Calculated properties

A neutral S vacancy in GeS (space group R3m) (32-atom cell, Ge-rich) was studied in DFT (PBEsol) (remark: doubtful), where its defect formation energy equals 1.38 eV. An ultrathin sheet of rhombohedral Tl₂O (space group #166) (1-layer slab) was studied in PBE+D3(BJ), where its ionization energy equals 4.75 eV. Within BLYP, tetragonal Fe2As (space group P4/nmm) is found to have an average DOS within approximately ±0.4 eV of the Fermi level of 0.953 states/eV per atom, a DOS spin polarization near E_F of -53.15 % and a maximum site-projected spin moment of 2.492 Bohr magnetons. As measured, it has an ordered moment of 1.28 μB (for Fe, neutron diffraction). Within RPBE, CeTe (space group Fm-3m) is found to have a calculated band gap of 0.00 eV.